Computed values

Compound, Symmetry, System, observed, Functional, Remark, Result
Zn3CdS2Se2, "Cmm2, #35", (100) plane strained biaxially by +2.4%, -, Stillinger-Weber (force field), -, energy difference ΔE with respect to the unstrained lattice 10.04 meV per atom; mean in-plane stress σ_∥ (positive = tensile) 2.934 GPa
GaAl6BN8, P-42m, -, -, PBE0@PBE, -, computed band gap 5.17 eV
VNbS4, -, sheet, -, HSEsol, -, maximum local spin moment 1.479 μB
BaS, P63/mmc, started as wurtzite, BaS (Fm-3m): highest zone-centre phonon = 150 cm⁻¹ (infrared reflection TO mode), DFT-PBEsol, without LO-TO splitting, highest phonon wavenumber at q = 0 (without LO–TO splitting) 185 cm⁻¹
CaCl2-type CaBr2, "Pnnm, #58", -, -, GW (G₀W₀@LDA), -, computed minimum direct energy gap 6.771 eV
lead lanthanum scandium oxide (PbLaScO4), "I4mm, #107", uniaxial strain ∥ [001]: -1.5%, -, DFT-PBEsol, -, "energy difference ΔE with respect to the unstrained lattice 0.529 meV per atom; σ (uniaxial, tension positive) -0.750 GPa"
Co2NiIn intermetallic, "I4/mmm, #139", "under biaxial strain of +2.4% in the (001) plane, other dimensions fixed", -, PET-OMat-S (machine-learned potential), -, energy difference ΔE with respect to the unstrained lattice 15.00 meV per atom; mean in-plane stress σ_∥ (positive = tensile) 7.208 GPa
rutile HfO2, P42/mnm, -, HfO2 (phase not stated): band gap = 5.6 eV, LAK, -, computed band gap 4.57 eV
HfNBr, -, "sheet, +3% biaxial strain in its plane", -, PBE0@PBE, -, computed minimum direct energy gap 3.687 eV
Mo3S4Te2, -, sheet, -, DFT-PBEsol, -, computed band gap 1.47 eV
Rb5Ag3, P3m1, on the lattice of K5Ag3, -, DFT-PBE, -, nearest-neighbor distance averaged over all atoms 3.439 Å; mean distance between the Rb site and its first-shell neighbors 4.118 Å
full-Heusler SnNi2Mn, -, -, -, DFT-PBE, -, compression modulus 141 GPa
Al4PAs2Sb, "Pm, #6", uniaxial strain ∥ [001]: +2.4%, -, LAK, -, computed band gap 1.24 eV
ordered MoS1.5Se0.5, -, "sheet, -1.5% uniaxial strain along the shortest lattice vector", -, GFN1-xTB (tight binding), -, CBM effective mass 0.56 m_e
Hg2Cd4SSe5, "P3m1, #156", -, -, PET-OMat-S (machine-learned potential), -, elastic stiffness constant C44 13.32 GPa; isotropic Poisson ratio (VRH) 0.348; polycrystalline longitudinal sound velocity 3.294 km/s; S-wave velocity of the polycrystalline material 1.592 km/s; Debye temperature from elastic constants 172.3 K
SnSiC2, P63mc, -1.5% uniaxial strain along [0001], -, DFT-PBE, -, mean lateral strain ε_lat 0.219 %